optB88-vdW predicts that Nb4AlSnC2 [P-6m2, No. 187] has a computed band gap of 0.00 eV.
PET-OMAD-S (machine-learned potential) predicts that Sc6In2CN [Fm-3m, No. 225] has a transverse speed of sound in a polycrystal of 4.103 km/s and an elastic Debye temperature of 516.3 K.
HSE06 predicts that HfSiO4 [P63mc, No. 186] has a computed smallest direct gap of 6.363 eV.
r2SCAN predicts that Zr2HfN3 [Immm] (on the lattice of Zr2NbN3) has a density of states within about 0.2 eV of the Fermi level of 0.305 states/eV per atom, a Drude plasma energy (mean over directions) of 8.337 eV and a resistivity times mean free path, ρλ (mean over directions) of 7.244 10⁻¹⁶ Ω m².
PBEsol gives MgZn2O3 [P3m1, No. 156] a volume of 11.9 Å³ per atom.
r2SCAN predicts that ScTi3 [P63/mmc, No. 194] has a density of states within about 0.2 eV of the Fermi level of 0.938 states/eV per atom.
PET-OMat-S (machine-learned potential) gives LiNi2P2 [I4/mmm, No. 139] a volume of 13.0 Å³ per atom. Experiment gives it a volume of 13.04 Å³/atom (diffraction).
PBEsol gives SrCuSn3 [I4mm, No. 107] (using the SrCuGe3 cell parameters) a resistivity at 300 K of 13.0 μΩ cm.
r²SCAN+rVV10 gives Sr2Au3Pb [R-3m, No. 166] an energy of formation of -0.56 eV per atom.
r2SCAN predicts that Cu [Fm-3m, No. 225] has a lattice constant a of 3.581 Å, a density of 9.193 g/cm³, a mean distance to the nearest neighbour of 2.532 Å and a shortest distance from Cu to another atom of 2.532 Å. As measured, it has a = 3.615 Å (fcc) and a density of 8.92 g/cm³ (cubic, 293 K).
PET-MAD-S 1.6 (machine-learned potential) predicts that Zr5Al [Cmmm, No. 65] has a shear modulus (Hill average) of 27.07 GPa, a Young's modulus (Hill average) of 73.35 GPa, a Poisson's ratio (Hill average) of 0.355, a longitudinal speed of sound in a polycrystal of 4.447 km/s, a transverse speed of sound in a polycrystal of 2.110 km/s and an elastic Debye temperature of 252.2 K.
HSE06 gives Pb2GeSe2Te [P3m1, No. 156] (remark: without LO-TO splitting) a top optical phonon of 168 cm⁻¹.
PBEsol+SOC gives YCuMnGe2 [I-4m2, No. 119] a net moment of 0.62 μB per atom.
BEEF-vdW predicts that HfPt3 [Pm-3m, No. 221] (using the VPt3 cell parameters) has a density of states within about 0.2 eV of the Fermi level of 0.070 states/eV per atom.
PET-OMAD-S (machine-learned potential) gives MgBeO2 [Pmc21, No. 26] a mean lattice thermal conductivity at 300 K of 21.78 W/(m K) and a mean lattice thermal conductivity at 300 K with a single isotope of each element of 22.20 W/(m K).
MACE-MPA-0 (machine-learned potential) gives LaLu2In [P4/mmm] an elastic constant C44 of 38.48 GPa, a Poisson's ratio (Hill average) of 0.280, a longitudinal speed of sound in a polycrystal of 3.034 km/s, a transverse speed of sound in a polycrystal of 1.677 km/s and an elastic Debye temperature of 179.9 K.